DFT results

compound & space group & system & lab value & theory & remark & result \\
\hline
AlB$_2$N$_3$ & Fmm2 & external pressure of 0.5 GPa & - & rev-vdW-DF2 & doubtful & harmonic average of the effective mass of holes over crystal directions 1.005 mₑ \\
LaAlO3 & P63/mmc & - & LaAlO3 (perovskite, R-3c): formation enthalpy = -1801.6 kJ/mol (298 K) & SevenNet-l3i5 (machine-learned potential) & - & formation energy from the elements -3.10 eV atom⁻¹ \\
BeFeNi$_2$ & P4/mmm & +2.25% equibiaxial strain in (001), other strain components zero & - & DFT (PBE) & - & magnetization M 0.83 μ_B/atom \\
BaZnF4 & R-3m & at 10 GPa & BaZnF4 (Cmc21) at ambient pressure: volume = 14.79 Å³/atom (10 K, diffraction) & PET-OMat-S (machine-learned potential) & - & volume per atom 14.0 Å³ per atom \\
Ta2Nb2Si3Ge & Pm & +0.75% biaxial strain in the (001) plane & - & DFT (PBEsol) & - & maximum first-shell Ta–neighbour separation r$_{max}$ 3.253 Å; out-of-plane strain ε$_⊥$ for the (001) orientation -0.796 % \\
orthorhombic ZnGeN2 & Pna21 & +2% biaxial strain in the (001) plane, other dimensions held & unstrained ZnGeN2 (Pna21): band gap = 3.2 eV (powder, diffuse reflectance at room temperature) & HSE06@PBE & - & theoretical direct band gap 2.736 eV \\
NaScHf2O6 & Amm2 & - & - & DFT (PBE) & - & volume per atom 13.8 Å³ per atom \\
In$_2$PI & R3m & - & - & PBE+D3(BJ) & - & crystal density 4.763 g/cm3; average nearest-neighbor distance 2.793 Å; a-axis length 4.211 Å; c-axis length 26.40 Å; average I-site bond length (3 nearest neighbors) 3.089 Å \\
PbV$_2$SnO$_7$ & Ima2 & - & - & r2SCAN meta-GGA & - & magnetization M 0.00 μ_B/atom \\
ScAlO3 perovskite & Pnma & +2.4% biaxial strain in the (001) plane & - & PET-MAD-S 1.6 (machine-learned potential) & - & strain energy 13.70 meV/atom; average in-plane normal stress (+ tensile, − compressive) 9.497 GPa \\
SnS$_2$ & Fd-3m & biaxially strained by +0.5% in the (001) plane & unstrained SnS2 (CdI2 type, berndtite, P-3m1): band gap = 2.2 eV & HSE06@PBE & - & theoretical E$_g$ 1.99 eV \\
Cs$_2$AgInF$_6$ & Fm-3m & in the Cs$_2$NaInF$_6$ lattice & - & DFT (PBEsol) & - & incompressibility 61 GPa \\
Ga$_4$P$_2$AsSb & Amm2 & - & - & r2SCAN meta-GGA & - & electron band mass 0.08 mₑ \\
polar orthorhombic ZrO$_2$ & - & - & a = 5.26, b = 5.068, c = 5.077 Å (diffraction, on the paper's own axes); ZrO2 (baddeleyite, P21/c): density = 5.73 g/cm³ (single crystal, approximate, natural mineral) & DFT (PBEsol) & - & a-axis length 5.258 Å; cell parameter along the b axis 5.054 Å; c-axis length 5.073 Å; crystal density 6.071 g/cm3; average nearest-neighbor distance 2.068 Å; shortest Zr–neighbor distance in the first coordination shell 2.037 Å \\
L12 YPt$_3$ & Pm-3m & - & - & PW91 & - & incompressibility 170 GPa \\
Li$_4$ZrTiSi$_2$O$_{10}$ & P4mm & +2.4% equibiaxial strain in (001), other strain components zero & - & DFT (PBEsol) & - & electron band mass 2.10 mₑ \\